| Crystal | Space group | Case | Method | Remark | Result | measured |
|---|---|---|---|---|---|---|
| cadmium tin phosphide chalcopyrite | - | - | r²SCAN | - | shear modulus (Hill average) 31.77 GPa; Young's modulus (Hill average) 82.02 GPa; elastic constant C11 93.03 GPa; elastic constant C12 50.99 GPa; elastic constant C13 52.26 GPa; elastic constant C33 90.94 GPa | - |
| ordered AlP0.4Sb0.6(11-20) surface | R3m | 6.2 Å thick | rMS-RPBEl | - | electron affinity 4.84 eV | - |
| SrFeB | P4/nmm | - | GGA-PBEsol | - | lattice constant a 3.693 Å; lattice constant c 8.652 Å | - |
| Ti3Ir2Zn3 | P-62m | - | mBEEF | - | density of states within about 0.4 eV of the Fermi level 0.607 states/eV per atom | - |
| ScHf2N3 | P-3m1 | (10-10) surface, 13.7 Å film | r²SCAN+SOC | - | density of states within about 0.2 eV of the Fermi level 0.299 states/eV per atom | - |
| Co3Pd2 | P63/mmc | In(Pd), doped with 25% indium | LDA | - | density of states within about 0.4 eV of the Fermi level 1.129 states/eV per atom; spin polarisation near the Fermi level -63.03 %; net spin moment of the cell 11.1 μB; largest spin moment on one atom 1.909 μB | - |
| Sr2Cu4GeAs3 | P-4m2 | As(i)^0, 30-atom supercell | GGA-PBEsol | - | density of states within about 0.4 eV of the Fermi level 0.339 states/eV per atom | - |
| Ga2Te5 (digallium pentatelluride) | I4/m | In(Ga), substituted fraction x = 1/8 | HSE | - | calculated widest gap near the Fermi level 1.625 eV; calculated gap between filled and empty levels 1.625 eV | Ga2Te5 (I4/m): smallest direct gap = 1.36 eV (film, optical absorption corrected for scattering) |
| La4Y2PSb5 | P-1 | - | HSE | - | calculated band gap 0.00 eV | - |
| Ti3FeAl3Si2 | P31m | Fe(Ti)^0, 27-atom supercell | BEEF-vdW | doubtful | net spin moment of the cell 1.64 μB | - |
| MnIr5 | Cmmm | (010) surface, 5.7 Å film | GGA-PBEsol | - | density of states within about 0.2 eV of the Fermi level 1.093 states/eV per atom; spin polarisation near the Fermi level 21.89 %; largest spin moment on one atom 2.273 μB | - |
| A15 Cr3Ge | - | Ag(Cr), substituted fraction x = 1/24 | GGA-PBEsol | - | substitution energy 2.99 eV | - |
| ordered Mg0.6Hg0.4Se(100) surface | I-4m2 | 4.3 Å thick | r²SCAN | - | calculated band gap 1.89 eV | - |
| ilmenite-type LN | - | - | DD-r²SCANH | - | calculated widest gap near the Fermi level 6.498 eV; calculated gap between filled and empty levels 6.498 eV | LiNbO3 (R3c): optical gap = 3.7 eV (298 K) |
| Sr3Zn2Al7 | C2/m | V(Al)^0 (7-fold site), 36-atom cell, chemical potentials of the pure elements | GGA-PBEsol | - | formation energy 1.35 eV | - |
| CuInCr4Se8 | I-4m2 | Bi(Se) (next to 3 Cr and 1 Cu), substituted fraction x = 1/16 | GGA-PBEsol | - | density of states within about 0.4 eV of the Fermi level 0.243 states/eV per atom; spin polarisation near the Fermi level 41.87 %; net spin moment of the cell 22.56 μB; largest spin moment on one atom 2.918 μB | - |